When WSTe [P-6m2, hexagonal] (+1% axial strain in the [1-100] direction) is calculated with PBE+D3(BJ), the volume is 21 Å³/atom.
We ran DFT-LDA on VOCl [Pmmn, orthorhombic] (ε_biax = -0.8% in the (001) plane) and found that its density of states within about 0.2 eV of the Fermi level is 1.011 states/eV per atom, its spin polarisation near the Fermi level is 100 % and its largest spin moment on one atom is 1.797 μB. Measurements on VOCl (Pmmn) find an ordered moment of 1.3 μB (for V, roughly, at 2 K, by neutron diffraction, on a powder).
When Fe4C [Pm-3m] is calculated with r2SCAN meta-GGA, the density of states within about 0.2 eV of the Fermi level is 0.696 states/eV per atom, the spin polarisation near the Fermi level is -65.03 % and the largest spin moment on one atom is 3.150 μB.
We ran DFT (PBE) on InGaP₂ [Pmn2₁, orthorhombic] (-2.25% biaxial strain in (001), no Poisson relaxation) (remark: doubtful) and found that its mean electronic relative permittivity is 10.71 and its long-wavelength refractive index (mean over directions) is 3.272.
When Cs2LiLaCl6 [P4/mmm] (-1% biaxial strain in the (001) plane) is calculated with DFT (PBE), the volume is 32 Å³/atom.
When Cd3SeTe2 [P-3m1] is calculated with DFT (PBEsol), the bulk modulus is 61 GPa.
We ran PBE0 on rutile SnO₂ [P4₂/mnm, tetragonal] (ε_biax = +3% in the (001) plane) and found that its calculated band gap is 2.8 eV. Experiment gives unstrained SnO2 (rutile, P42/mnm) a band gap of 3.7 eV (0 K).
We ran r2SCAN meta-GGA on wurtzite AlSb (remark: without LO-TO splitting) and found that its highest zone-center phonon is 323 cm-1. When AlSb (F-43m) is measured, the highest zone-centre phonon is 319 cm⁻¹ (infrared reststrahlen reflectivity).
We ran PBE+U on FeZr₂O₅ [Cmcm, orthorhombic] and found that its largest spin moment on one atom is 3.750 μB.
When Cd₅HgSe₅Te [P3m1, trigonal] is calculated with DFT-LDA, the volume is 29 Å³/atom.
We ran MACE-MPA-0+D3(BJ) (machine-learned potential) on LaY₂ScO₆ [Cm, monoclinic] and found that its formation energy is -3.7 eV/atom.
We ran DFT (PBEsol) on LaMnAsO [P4/nmm] (at 4 GPa) and found that its volume is 17 Å³/atom.